Simulation summary

| Compound | Symmetry | Case | Method | Mean atomic volume [Å³ per atom] | experimental value |
|---|---|---|---|---|---|
| orthorhombic CuSeO$_{4}$ | Cmcm, orthorhombic | - | DFT-PBE | 12.7 | - |
| Ge2CO2 | I-4m2 | - | r²SCAN+D3(BJ) | 11.8 | - |
| B2 RuAl | Pm-3m | +1.6% uniaxial strain along [001] | r²SCAN+rVV10 | 13.3 | unstrained RuAl (Pm-3m): volume = 13.39 Å³/atom (diffraction) |
| trigonal Mg$_{2}$Cd$_{3}$Zn$_{3}$O$_{8}$ | P3m1, trigonal | -1.2% strain applied along the [0001] axis | DFT (LDA) | 13.0 | - |
| tetragonal B$_{4}$SbAs$_{2}$P | P$\bar{4}$2m, tetragonal | - | PET-OMat-S (machine-learned potential) | 14.4 | - |
| trigonal Fe$_{2}$Rh$_{3}$In | P$\bar{3}$m1, trigonal | (11$\bar{2}$0) biaxial strain, ε = -1% | DFT-PBEsol | 14.0 | - |
| monoclinic SnGeO$_{4}$ | P2$_{1}$/c, monoclinic | (001) biaxial strain, ε = +1% | rigid-ion Morse (force field) | 10.8 | - |
| TlNaI2 | P4/mmm | - | DFT-PBE | 37.0 | - |
| orthorhombic Zr$_{3}$N$_{2}$O$_{3}$ | Cmc2$_{1}$, orthorhombic | (100) biaxial strain, ε = -2% | MACE-MPA-0 (machine-learned potential) | 14.5 | - |
| tetragonal Pb$_{2}$TiSnO$_{6}$ | P4/mmm, tetragonal | pressure: 12 GPa | MACE-MPA-0+D3(BJ) (machine-learned potential) | 12.2 | - |
| tetragonal SnSiTe | P4/nmm, tetragonal | - | r²SCAN+rVV10 | 24.8 | - |
| tetragonal Ca$_{2}$SO | P4/mmm, tetragonal | - | DFT-PBE | 19.2 | - |
| ordered In0.25Ga0.25Al0.5P | R3m, #160 | (0001) plane strained biaxially by -3% | GFN1-xTB (tight binding) | 21.8 | - |
| orthorhombic Co$_{8}$Ge$_{3}$Si | Pmm2, orthorhombic | - | MACE-MPA-0 (machine-learned potential) | 11.5 | - |
| monoclinic RbNaH$_{2}$O$_{2}$ | Pm, monoclinic | -3% strain applied along the [001] axis | SevenNet-0 (machine-learned potential) | 16.9 | - |
| cubic Ni$_{2}$AlGe | Fm$\bar{3}$m, cubic | - | DFT-PBE | 12.4 | - |
| GaAlN2 | P3m1 | -1.6% biaxial strain in the (0001) plane | PET-OMat-S (machine-learned potential) | 10.9 | - |
| Sb2S3 | C2/c | at 2 GPa | PBE+D3(BJ) | 22.2 | Sb2S3 (Pnma) at ambient pressure: volume = 24.37 Å³/atom (diffraction) |
| Ti4CN3 | Cmmm | +1% biaxial strain in the (100) plane | DFT-PBEsol | 9.6 | - |
| orthorhombic Ga$_{3}$PSb$_{2}$ | Imm2, orthorhombic | - | r²SCAN+D3(BJ) | 25.3 | - |
| β-tridymite SiO2 | P63/mmc | +1.6% uniaxial strain along [0001] | DFT-PBEsol | 17.3 | unstrained SiO2 (P63/mmc): volume = 15.23 Å³/atom (diffraction) |
| Hg4SSeTe2 | Cm | - | DFT-PBE | 33.1 | - |
| monoclinic MgZn$_{3}$O$_{4}$ | Pm, monoclinic | Pm-ordered, unlike-pair fraction 38% | DFT (LDA) | 11.4 | - |
| cubic TiW$_{2}$Al | Fm$\bar{3}$m, cubic | - | DFT (LDA) | 14.9 | - |